Calculated properties

Measurements on PtCo (P4/mmm) find an ordered moment of 1.7 μB (for Co, on a powder).
Q: What does PBEsol give for fct PtCo?
A: The density of states within about 0.4 eV of the Fermi energy is 1.184 states/eV per atom, the spin polarisation in the vicinity of the Fermi level is -54.09 %, the highest spin moment of any atom is 1.843 μB, the intraband plasma frequency ω_p (isotropic average) is 7.058 eV, the ab-plane unscreened plasma frequency is 7.275 eV and the unscreened plasma frequency along c is 6.600 eV.

Q: What does r2SCAN+D3(BJ) give for 1T-ZrTe2 (space group P-3m1)?
A: The density of states within about 0.4 eV of the Fermi energy is 0.229 states/eV per atom.

Task: estimate the PBEsol result for a neutral Pt-site vacancy (V(Pt)) in NiAs-type BiPt (space group P6_3/mmc) (48 atoms per supercell) (remark: doubtful).
Answer: density of states within about 0.4 eV of the Fermi energy 0.566 states/eV per atom

Task: estimate the PBEsol result for a neutral C-site vacancy (V(C)) (4-fold site) in rhombohedral MoSiC2 (space group R3m) (28 atoms per supercell) (remark: doubtful: the average over energy may be far from the value at the Fermi level itself, and can even change the other way).
Answer: density of states within about 0.4 eV of the Fermi energy 0.431 states/eV per atom

Task: estimate the PBE result for a Sb substitutional on S (Sb(S)) (next to 3 Ta) in trigonal TaMoS2Se2 (space group P3m1) (1-in-8 replacement).
Answer: density of states within about 0.4 eV of the Fermi energy 0.357 states/eV per atom

Q: What does LAK give for tetragonal PtCo4Fe5 (space group P4/mmm)?
A: The density of states within about 0.4 eV of the Fermi energy is 0.419 states/eV per atom, the spin polarisation in the vicinity of the Fermi level is -44.79 % and the highest spin moment of any atom is 3.173 μB.

When Ta2N (P63/mmc) is measured, the Young's modulus is 350 GPa (as-sputtered, less dense than annealed film, on sapphire, nanoindentation).
Q: What does PBE give for β-Ta2N?
A: The density of states within about 0.4 eV of the Fermi energy is 0.370 states/eV per atom, the Hill shear modulus is 150.2 GPa, the modulus of elasticity (Hill average) is 383.0 GPa, the C11 is 471.7 GPa, the C12 is 173.1 GPa and the C13 is 197.5 GPa.

Q: What does r2SCAN give for orthorhombic ReMoW2S8 (space group Pmm2)?
A: The density of states within about 0.4 eV of the Fermi energy is 0.222 states/eV per atom.

Task: estimate the optB88-vdW result for WMoN2 (space group P3m1).
Answer: density of states within about 0.4 eV of the Fermi energy 0.394 states/eV per atom

Task: estimate the r2SCAN result for cubic LiTi (space group Pm-3m).
Answer: density of states within about 0.4 eV of the Fermi energy 0.815 states/eV per atom, spin polarisation in the vicinity of the Fermi level -12.93 % and highest spin moment of any atom 0.813 μB

Task: estimate the r2SCAN result for monoclinic Ag4OF (space group P2/m).
Answer: density of states within about 0.4 eV of the Fermi energy 0.236 states/eV per atom and ΔE_mix vs. P-3m1 Ag2F and P-3m1 Ag2O -16.04 meV/atom

Q: What does PBEsol give for a neutral Nb-on-Al antisite defect (Nb(Al)) (next to 8 Al, 3 Nb and 1 Ta) in monoclinic Al6NbTa (space group C2/m) (24 atoms per supercell)?
A: The density of states within about 0.4 eV of the Fermi energy is 0.329 states/eV per atom.

Q: What does revPBE give for Pb substituting for Ag (site 1 of 2) in Ag3Sb (space group Pmmn) (8.33% Pb)?
A: The density of states within about 0.4 eV of the Fermi energy is 0.287 states/eV per atom.

Task: estimate the PBE result for neutral interstitial O (O(i)) in cubic SnP (32 atoms per supercell).
Answer: density of states within about 0.4 eV of the Fermi energy 0.353 states/eV per atom

Task: estimate the r2SCAN result for a Ta substitutional on Nb (Ta(Nb)) in orthorhombic MoW2Nb (space group Pmmm) (25% Ta doping).
Answer: density of states within about 0.4 eV of the Fermi energy 0.421 states/eV per atom

Task: estimate the PBE result for neutral interstitial H (H(i)) in tetragonal Ta2Si (space group I4/mcm) (24 atoms per supercell).
Answer: density of states within about 0.4 eV of the Fermi energy 0.551 states/eV per atom

Q: What does PBEsol give for trigonal NbTaCN (space group P3m1)?
A: The density of states within about 0.4 eV of the Fermi energy is 0.505 states/eV per atom.

Q: What does PW91 give for CaZnMn4Se8 (space group F-43m) (remark: not the ground state)?
A: The density of states within about 0.4 eV of the Fermi energy is 0.526 states/eV per atom, the spin polarisation in the vicinity of the Fermi level is 55.76 % and the highest spin moment of any atom is 3.658 μB.

Task: estimate the PBEsol result for a P substitutional on C (P(C)) (next to 2 Mn and 4 Nb) in orthorhombic MnNbC (space group Pnc2) (1-in-8 replacement).
Answer: density of states within about 0.4 eV of the Fermi energy 0.693 states/eV per atom, spin polarisation in the vicinity of the Fermi level 12.95 %, total spin moment m_s of the cell 12.74 μB and highest spin moment of any atom 1.859 μB

Task: estimate the PBE result for a Hf substitutional on Zr (Hf(Zr)) (next to 6 C) in rhombohedral Zr4C3N (space group R-3m) (6.25% Hf doping).
Answer: density of states within about 0.4 eV of the Fermi energy 0.171 states/eV per atom

Task: estimate the PBEsol result for Ga substituting for Al (site 3 of 6) in Ru4IrCu3Al6 (space group Amm2) (16.7% Ga).
Answer: density of states within about 0.4 eV of the Fermi energy 0.505 states/eV per atom

Task: estimate the PBEsol result for orthorhombic Nb3TaO8 (space group Cmmm).
Answer: density of states within about 0.4 eV of the Fermi energy 0.463 states/eV per atom

Q: What does PBEsol give for orthorhombic BiAlAg6 (space group Pmm2)?
A: The density of states within about 0.4 eV of the Fermi energy is 0.279 states/eV per atom.

Task: estimate the r2SCAN result for monoclinic AlGaInBSb4 (space group Cm).
Answer: density of states within about 0.4 eV of the Fermi energy 0.076 states/eV per atom, maximum phonon frequency at Γ (simulation cell) 482.9 1/cm and ΔE_mix vs. Cm InGaAl2Sb4 and Cm InGaB2Sb4 40.82 meV/atom

Q: What does PBE give for Ga substituting for Si in Mo3Si (space group Fm-3m) (1 in 8)?
A: The density of states within about 0.4 eV of the Fermi energy is 0.756 states/eV per atom.

Task: estimate the r2SCAN result for WSi2 (space group Immm) (under -0.5% of biaxial strain in the (100) plane).
Answer: density of states within about 0.4 eV of the Fermi energy 0.095 states/eV per atom

Q: What does PBEsol give for NbMoAl10 (space group R-3)?
A: The density of states within about 0.4 eV of the Fermi energy is 0.226 states/eV per atom.

Q: What does LDA give for Mo substituting for Ti in TiNbCN (space group P3m1) (1 in 9)?
A: The density of states within about 0.4 eV of the Fermi energy is 0.350 states/eV per atom.

Q: What does LAK give for a neutral As vacancy in Ga3AsSb2 (space group P3m1) (24-atom cell) (remark: doubtful)?
A: The density of states within about 0.4 eV of the Fermi energy is 0.137 states/eV per atom.

Task: estimate the WC result for a Ti substitutional on Sc (Ti(Sc)) in hexagonal ZnScSi (space group P-6m2) (25% Ti doping).
Answer: density of states within about 0.4 eV of the Fermi energy 0.435 states/eV per atom

Task: estimate the r2SCAN result for a Cu substitutional on Ag (Cu(Ag)) in orthorhombic AgCa (space group Cmcm) (1-in-12 replacement).
Answer: density of states within about 0.4 eV of the Fermi energy 0.526 states/eV per atom

Task: estimate the WC result for Zr4NbN5 (space group C2/m).
Answer: density of states within about 0.4 eV of the Fermi energy 0.335 states/eV per atom